DFT results

compound	symmetry	system	theory	calculated smallest direct gap [eV]	measured
zinc-blende boron phosphide(110) surface	F-43m, cubic	slab thickness = 6.4 Å	hybrid DFT (HSE06)	2.405	BP (F-43m): smallest direct gap = 4.25 eV (film, photo- and electroreflectance)